Simulation summary

| Crystal | Space group | System | Functional | Remark | Result | observed |
|---|---|---|---|---|---|---|
| Cl6Li2Re | P-31m | - | DFT-LDA | not the ground state | average volume per atom 19 Å3/atom | - |
| GeLiP | R3m | - | DFT (PBEsol) | doubtful: the gap is so narrow that the bands may be inverted | harmonic mean of the directional hole effective masses 0.436 m₀ | - |
| L12 AlCo3 | - | - | DFT (PBEsol) | - | magnetic moment 0.9 Bohr magnetons per atom | - |
| Ga2Hf3 | P4/mbm | - | MS-B86bl | - | average volume per atom 19 Å3/atom | - |
| S2Ta | R-3m | +2.25% shear deformation between [11-20] and [0001] | DFT-LDA | - | electronic DOS in a window of about ±0.2 eV centered on the Fermi energy 0.534 states/eV per atom; mean magnitude of the group velocity on the Fermi surface 4.990 10⁵ m/s | - |
| Pt5Ru | C2/m | pressure: 16 GPa | PBEsol+DMFT | - | largest local d moment surviving at long times in the paramagnet 0.282 Bohr magnetons; max. instantaneous d moment 1.613 Bohr magnetons; m*/m_band 1.072 | - |
| C6H6N4O2 | P-1 | pressure: 2 GPa | HSE06+D3 | - | calculated E_g (direct) 3.930 eV | - |
| Ba2NiO6Pt | P3m1 | - | LDA+U | doubtful | average volume per atom 14 Å3/atom | - |
| Hf4N6NbW | Amm2 | - | DFT-LDA | - | electronic DOS in a window of about ±0.4 eV centered on the Fermi energy 0.324 states/eV per atom | - |
| BeCd4Te5 | I-4 | - | DFT (PBEsol) | - | unit-cell edge length a 9.947 Å; c-axis lattice parameter 6.325 Å; theoretical density 5.819 g cm⁻³; ⟨d_NN⟩ 2.623 Å | - |
| AsGa5InP5 | P3m1 | - | DFT (PBEsol) | - | ΔE_f -0.3 eV atom⁻¹ | - |
| LiSe2V | R3m | (0001) plane strained biaxially by +0.75% | DFT (r2SCAN) | - | average volume per atom 17 Å3/atom | - |
| AuGaZr | P-6m2 | - | OFR2 | - | average volume per atom 18 Å3/atom | - |
| P | Fmmm | pressure: 3 GPa | HSE06+D3(BJ) | - | calculated band gap 0.0 eV | P (orthorhombic black phosphorus (A17), Cmce) at ambient pressure: band gap 0.35 eV |
| Co4GeMo2PtSi4 | I4mm | - | MS1 | - | electronic DOS in a window of about ±0.4 eV centered on the Fermi energy 0.518 states/eV per atom; spin polarization P close to the Fermi level 13.08 %; largest local magnetic moment (spin contribution) 0.893 Bohr magnetons | - |
| bismuthinite (Bi2S3) | Pnma | (100) plane strained biaxially by +3% | PET-OMAD-S+D3(BJ) (machine-learned potential) | - | E(ε) − E(0) 11.81 meV atom⁻¹; average in-plane normal stress (+ tensile, − compressive) 2.616 GPa | - |
| ilmenite-type ZnSnO3 | R-3 | - | PBEsol+D3 | - | harmonic mean of the directional hole effective masses 2.204 m₀ | - |
| C4H11NO2S | Pmn21 | - | evGW@r2SCAN | - | calculated E_g (direct) 10.31 eV | - |
| ScHf2NbO8 | I-4m2 | on the lattice of AlHf2NbO8 | AM05 | - | harmonic mean of the directional hole effective masses 2.898 m₀ | - |
| CoHfMnPt | Pmmm | - | MACE-MPA-0 (machine-learned potential) | - | average volume per atom 15 Å3/atom | - |
| TaTiW2 | Pm-3m | - | DFT-LDA | doubtful: it includes the strain energy of another functional's geometry | ΔE relative to the Fm-3m configuration 12.57 meV atom⁻¹ | - |
| C7H3ClN2O2 | P-1 | pressure: 3 GPa | DFT-LDA | doubtful | electron band mass 5.53 m₀ | - |
| MgSe6Sn5 | C2/m | +5.4% shear deformation between [100] and [010] | MACE-MPA-0 (machine-learned potential) | - | E(ε) − E(0) 4.596 meV atom⁻¹; shear stress σ_s 1.005 GPa | - |
| Sn3SiS4Se4 | P2/m | -0.75% biaxial strain in the (100) plane | HSE06+D3 | - | calculated E_g (direct) 1.775 eV; E(ε) − E(0) 1.413 meV atom⁻¹; average in-plane normal stress (+ tensile, − compressive) -1.226 GPa | - |